W<sub>2</sub>S<sub>3</sub>Se (Pm, monoclinic), isolated sheet, 2 ML / vdW-DF-cx / calculated smallest direct gap: 1.362 eV
GaAl3PAs3 (R3m), (11-20) surface, 10.0 Å film / HSE06 / calculated smallest direct gap: 1.916 eV
In<sub>4</sub>GaP<sub>5</sub>(11-20) surface (R3m, rhombohedral), film 4.2 angstroms in thickness / GGA-PBE / calculated smallest direct gap: 1.927 eV [observed: bulk Ga0.2In0.8P (alloy, F-43m): band gap 1.54 eV (single crystal, 300 K, direct, absorption)]
silver chloride(10-10) surface (P6<sub>3</sub>mc, hexagonal), film 10.9 angstroms in thickness / HSE06@PBE / calculated smallest direct gap: 2.777 eV [observed: bulk AgCl (phase not stated): smallest direct gap 5.46 eV (4.2 K, exciton peak plus binding energy, optical absorption)]
2H-SnS2 (P-3m1), sheet, 4 layers / PBE+D3 / calculated smallest direct gap: 1.637 eV [observed: bulk SnS2 (CdI2 type (C6), P-3m1): smallest direct gap 2.88 eV (direct transition, optical absorption)]
SnGeO4 (P21/c), (010) surface, 7.0 Å film / GGA-PBE / calculated smallest direct gap: 1.678 eV
α-cesium bifluoride(100) surface, film 12.2 angstroms in thickness / HSE06@PBE / calculated smallest direct gap: 8.423 eV
alpha-alane (aluminum hydride), (11-20) face, film 4.4 angstroms in thickness / GGA-PBEsol / calculated smallest direct gap: 3.028 eV [observed: bulk AlH3 (R-3c): optical gap 3.72 eV (powder, UV-vis diffuse reflectance absorption edge)]
Bi2Sb2Se3Te3 (Cm) / RPBE+D3 / calculated smallest direct gap: 0.250 eV
MgZrN<sub>2</sub> (R-3m, rhombohedral) / HSE06 / calculated smallest direct gap: 3.199 eV
Al<sub>5</sub>NP<sub>4</sub> (Imm2, orthorhombic) / GGA-PBE / calculated smallest direct gap: 0.613 eV
cesium hexafluorozirconate(10-10) surface (P-3m1, trigonal), film 21.4 angstroms in thickness / LDA / calculated smallest direct gap: 6.893 eV
SrF2, (111) film, about 10 Å thick, with H for the outermost F / LDA (VWN) / calculated smallest direct gap: 4.449 eV
galena (lead sulfide) (Fm-3m, cubic) / HSE06 / calculated smallest direct gap: 0.764 eV [observed: smallest direct gap 0.41 eV (rocksalt, 300 K)]
bismuth selenide(100) surface (Pnma, orthorhombic), film 17.5 angstroms in thickness / GGA-PBEsol / calculated smallest direct gap: 0.997 eV [observed: bulk Bi2Se3 (tetradymite, R-3m): band gap 0.27 eV (298 K)]
NaCl-type sodium hydride(110) surface, film 8.5 angstroms in thickness / r²SCAN / calculated smallest direct gap: 4.196 eV